PBEsol predicts that the (001) surface of ZnSiO3 (C2/m) (11.0 Å film) has a calculated band gap Eg of 2.87 eV.
PBEsol predicts that rhombohedral GeTe has a calculated band gap Eg of 0.37 eV. Measurements on it find a band gap of 0.6 eV (distorted rock salt).
HSEsol predicts that Ge3 N4 (I-43d) has a calculated band gap Eg of 3.32 eV.
PBEsol gives the (110) Al3 Cu2 In1 surface (Fmm2) (4.3 Å thick film) a calculated band gap Eg of 0.00 eV.